With GGA-PBE, we obtain for cubic copper(I) oxide in Pn-3m (under uniaxial strain of +1.5% in the [110] direction) (remark: without LO-TO splitting) a highest zone-center phonon of 607 cm⁻¹. As measured, unstrained Cu2O (Pn-3m) has a highest zone-centre phonon of 79 meV (Γ4- (Γ15-) mode). Calculations on hexagonal Ir3LaPb2 in P6/mmm with PET-MAD-S 1.6 (machine-learned potential) (remark: without LO-TO splitting) yield a highest zone-center phonon of 198 cm⁻¹. Calculations on rhombohedral ordered Sc0.5In0.5N in R-3m (-1% isotropic strain within the (10-10) plane) with GGA-PBEsol (remark: without LO-TO splitting) yield a highest zone-center phonon of 589 cm⁻¹. Calculations on cubic STO in Pm-3m with vdW-DF (remark: without LO-TO splitting) yield a highest zone-center phonon of 494 cm⁻¹. Experiment gives it a highest zone-centre phonon of 546 cm⁻¹ (cubic perovskite, earlier experimental reports). With MACE-MPA-0 (machine-learned potential), we obtain for ferroelectric LN (remark: without LO-TO splitting) a highest zone-center phonon of 844 cm⁻¹. When LiNbO3 (R-3) is measured, the highest zone-centre phonon is 738 cm⁻¹ (powder, Raman scattering). Calculations on tetragonal NiZr2 in I4/mcm with MACE-MPA-0 (machine-learned potential) (remark: without LO-TO splitting) yield a highest zone-center phonon of 174 cm⁻¹. Calculations on rhombohedral KS2Sb in R-3m with PET-MAD-S 1.6+D3(BJ) (machine-learned potential) (remark: without LO-TO splitting) yield a highest zone-center phonon of 248 cm⁻¹. With MACE-MPA-0 (machine-learned potential), we obtain for monoclinic C5Ta4V in C2/m (remark: without LO-TO splitting) a highest zone-center phonon of 683 cm⁻¹.